When Ca₂NF (#164) is calculated with DFT (LDA), the electron band mass is 0.37 m_e. In the lab, AlN (F-43m) shows a static permittivity of 8.07 (film, from the ellipsometric dielectric function). We ran DFT-PBE on zinc-blende AlN (ε_[111] = +0.75%, uniaxial) and found that its ε_s is 8.5. We ran DFT-r2SCAN on WTiSiGe (#25) and found that its ΔE_f is -0.17 eV atom⁻¹. When MnP-type PdSi (#62) is calculated with DFT-r2SCAN, the density of states N(E) averaged over approximately E_F ± 0.2 eV is 0.267 states/eV per atom. We ran DFT-PBE on CoPt₂Ni (#47) and found that its mean atomic volume is 13.4 Å³ per atom. When MgSnO2 (P4mm) is calculated with DFT (LDA), the mean atomic volume is 15.2 Å³ per atom. When ordered Hf₀.₅Zr₀.₅S₂ (#164) (under 2 GPa) is calculated with PBE+D3(BJ) (remark: doubtful), the ε_s is 33.8. Measurements on YTaO4 (C2/c) find a band gap of 5.0 eV (transmittance). When M'-YTaO₄ is calculated with PBE0@PBE, the calculated direct gap E_g,dir is 7.083 eV. We ran DFT-PBE on a sheet of In3GaSe3S (+2.4% biaxial strain in its plane) and found that its strain energy E_s is 7.294 meV per atom and its avg. in-plane σ_2D (tension > 0) is 1.533 N/m. When MgLi₂ (#227) is calculated with PET-MAD-S 1.6 (machine-learned potential), the mean atomic volume is 19.9 Å³ per atom. When ordered NbS₁.₅Se₀.₅ (#156) is calculated with GFN1-xTB (tight binding) (remark: without LO-TO splitting), the top zone-centre optical mode is 342 cm^-1. When CsGaOSe (Pmm2) (at 4 GPa) is calculated with DFT-PBEsol, the cell length a is 3.314 angstrom, the lattice parameter b is 3.831 angstrom, the lattice parameter c is 7.228 angstrom, the crystal density is 5.386 g/cc, the mean nearest-neighbour (NN) spacing is 2.243 angstrom and the min. O–1NN distance is 1.922 angstrom. When CdIn₂GeO₆ (#187) is calculated with MACE-MPA-0 (machine-learned potential) (remark: without LO-TO splitting), the top zone-centre optical mode is 724 cm^-1. We ran DFT-PBE on CsGaBrF2 (Imm2) and found that its electron band mass is 0.91 m_e. We ran HSE06@PBE on In₂AlP₃ (#156) (+2% biaxial strain parallel to (11-20), zero out-of-plane strain) and found that its calculated E_g is 1.42 eV. We ran MACE-MPA-0 (machine-learned potential) on TaWC₂ (#166) (under uniaxial strain of +2.4% in the [1-100] direction, other dimensions fixed) and found that its strain energy E_s is 9.918 meV per atom and its σ (uniaxial, tension positive) is 11.79 GPa.